Formula; Symmetry; System; Functional; Remark; Highest optical phonon frequency at Γ [cm⁻¹]; lab value
germanium monoxide; P4/nmm; -; rev-vdW-DF2; without LO-TO splitting; 471; -
wurtzite beryllium selenide; -; +3% biaxial strain in the (0001) plane, other dimensions held; PBEsol; without LO-TO splitting; 536; BeSe (F-43m): highest zone-centre phonon = 501 cm⁻¹ (film, Raman scattering)
Sc2Si3N4O3; P-42_1m; -; MACE-MPA-0 (machine-learned potential); without LO-TO splitting; 1055; -
ZnSnO2; P4/nmm; -; LDA; without LO-TO splitting; 606; -
ordered AlP0.5Sb0.5; R3m; at 0.5 GPa; RPBE; without LO-TO splitting; 402; -
GaAlNP; P3m1; -; PET-OMat-S (machine-learned potential); without LO-TO splitting; 647; -
ZB indium arsenide; -; +2% uniaxial strain along [111]; r2SCAN; without LO-TO splitting; 207; unstrained InAs (F-43m): highest zone-centre phonon = 221.8 cm⁻¹ (polycrystal, 295 K, micro-Raman)
HfZrCN; P4/mmm; -; r2SCAN; without LO-TO splitting; 542; -
iron selenide; -; 2D sheet, +2% uniaxial strain along a shortest lattice vector, other dimensions held; LDA; "doubtful; without LO-TO splitting"; 349; -
tetragonal hafnium oxide; -; -1.5% biaxial strain in the (001) plane, other dimensions held; PBEsol; without LO-TO splitting; 706; unstrained HfO2 (P21/c): highest zone-centre phonon = 773 cm⁻¹ (Raman scattering)
wurtzite H4NF; -; -; PBE; without LO-TO splitting; 3125; highest zone-centre phonon = 2876 cm⁻¹ (powder, Raman spectroscopy)
Hf5WN6; P4/mmm; -; MACE-MPA-0 (machine-learned potential); without LO-TO splitting; 484; -
lead selenide; -; 2D sheet; PW91; without LO-TO splitting; 168; -
W3MoO12; P4; -; PBEsol; without LO-TO splitting; 1050; -
ordered PbHf0.5Ti0.5O3; P4mm; -0.75% biaxial strain in the (100) plane; PBE; without LO-TO splitting; 754; -
rock-salt silver bromide; -; -0.5% biaxial strain in the (111) plane; PW91; without LO-TO splitting; 74; unstrained AgBr (Fm-3m): highest zone-centre phonon = 79 cm⁻¹ (290 K, far-infrared reflection)